## Mn6C3Sb2 (P42/m)
r2SCAN results
bulk modulus: 112 GPa

## MoSn₃ (P4₂/mnm)
PBEsol results
bulk modulus: 95 GPa

## ordered LiBr₀.₂₅Cl₀.₇₅ (Pm-3m)
r2SCAN results
bulk modulus: 33 GPa

## NaAgTa₂O₆ (C2/m)
r2SCAN results
bulk modulus: 85 GPa

## Ca3AuI5 (P-3m1)
r²SCAN+rVV10 results
bulk modulus: 16 GPa

## zirconium(III) nitride (R-3m)
r2SCAN results
bulk modulus: 259 GPa
experiment: ZrN (Fm-3m): bulk modulus = 216 GPa (single crystal, from measured single-crystal elastic constants)

## LaNi₂Ru₃ (P6/mmm)
r2SCAN results
bulk modulus: 182 GPa

## LiFePt₂ (P4/mmm)
r2SCAN results
bulk modulus: 119 GPa

## Ba₁₆TiOsW₆O₄₀ (Cm)
r2SCAN results
bulk modulus: 77 GPa

## ordered Cd₂Ta₀.₅Nb₁.₅O₇ (R-3m)
r2SCAN results
bulk modulus: 168 GPa

## KLi₅Nb₆O₁₂ (P31m)
r2SCAN results
bulk modulus: 149 GPa

## ReFeB₄ (Pmma)
PBEsol results
bulk modulus: 321 GPa

## TaPt3 (P21/m)
r2SCAN results
bulk modulus: 285 GPa

## MgSnI₄ (P2₁/m)
r2SCAN results
bulk modulus: 10 GPa

## Cs₄Sc₁₄S₂₁ (C2/m)
r²SCAN+rVV10 results
bulk modulus: 48 GPa

## Ca2AgGaTe4 (P21/m)
r²SCAN+rVV10 results
bulk modulus: 36 GPa